Computed values

cubic ordered Zr0.5Hf0.5Ru in Fm-3m by HISS -> theoretical band gap 0.00 eV
rhombohedral CsSbCl6 in R-3, +2.4% biaxial strain in the (0001) plane, other dimensions held by r²SCAN+D3(BJ)-ATM -> static permittivity 5.7
tetragonal CaSO4 in I41/amd by SG4 -> volume 12.4 Å³ per atom [experiment: CaSO4 (Cmcm): volume = 12.76 Å³/atom (diffraction)]
Ag2CuAl in Pmmm by r2SCAN -> density 8.368 g/cm³, mean distance to the nearest neighbour 2.738 Å, lattice constant a 2.909 Å, lattice constant b 3.685 Å, lattice constant c 5.669 Å, mean distance from the Ag site to its 12 nearest neighbours 2.785 Å
tetragonal GaNbO4 in I-4, +2% uniaxial strain along [110] by G0W0+BSE -> binding energy of the lowest direct exciton 2.543 eV, energy of the lowest bright exciton 5.255 eV, refractive index at 589 nm with excitons 1.635
cubic TiV2Cu in F-43m by SevenNet-0 (machine-learned potential) -> longitudinal speed of sound in a polycrystal 5.349 km/s, transverse speed of sound in a polycrystal 2.116 km/s, elastic Debye temperature 297.4 K
Heusler LuCu2In by PBEsol -> density of states within about 0.2 eV of the Fermi level 0.335 states/eV per atom, mean Fermi velocity 7.146 10⁵ m/s, Drude plasma energy (mean over directions) 5.310 eV, resistivity times mean free path, ρλ (mean over directions) 13.09 10⁻¹⁶ Ω m²
Pd2Ga2Al in P-3m1 by LDA -> density of states within about 0.2 eV of the Fermi level 0.235 states/eV per atom
orthorhombic Au2B in Pnnm by r2SCAN -> volume 15.5 Å³ per atom
trigonal B2NP in P3m1 by PBEsol -> hole mass (harmonic mean over directions) 0.325 m_e
tetragonal Li2BeGeSe4 in I-4 by r2SCAN -> volume 21.6 Å³ per atom
tetragonal ordered LiCl0.5I0.5 in I-42d, -1.5% biaxial strain in the (001) plane by PET-OMat-S+D3(BJ) (machine-learned potential) -> energy relative to the unstrained cell 0.833 meV/atom, mean in-plane stress, positive in tension -0.373 GPa
LaCu4Ag2 in I4/mmm by SCAN -> density of states within about 0.2 eV of the Fermi level 0.603 states/eV per atom
trigonal Li3AlGa2O6 in P-31m by PBEsol -> energy of formation -2.22 eV per atom
cubic LaAgZn2 in Fm-3m by r²SCAN-L (remark: doubtful: it includes the strain energy of another functional's geometry) -> energy of formation -0.26 eV per atom
orthorhombic TiNbWAg in Pmmm by HSE06 -> theoretical band gap 0.00 eV